First-principles data

PBE+D3(BJ) gives Se_S (site 1 of 2) in S2Ta (space group #166) (1 in every 16 substituted) a density of states N(E) averaged over approximately EF ± 0.4 eV of 0.437 states/eV per atom.
DFT-LDA gives BCo3 (space group #62) a density of states N(E) averaged over approximately EF ± 0.4 eV of 1.154 states/eV per atom, a near-EF spin polarization of -46.97 % and a largest local spin magnetic moment μ_spin of 1.084 Bohr magnetons. When it is measured, the ordered moment is 1.116 μB (for Co, saturation magnetization).
optB88-vdW predicts that Ga_Ge in ordered Sn0.5Ge0.25Si0.25 (space group #166) (dopant: Ga, 25%) has a density of states N(E) averaged over approximately EF ± 0.4 eV of 0.186 states/eV per atom.
GGA-PBE predicts that N_C in Al2CSZr4 (space group #164) (1 in every 4 substituted) has a density of states N(E) averaged over approximately EF ± 0.4 eV of 0.446 states/eV per atom.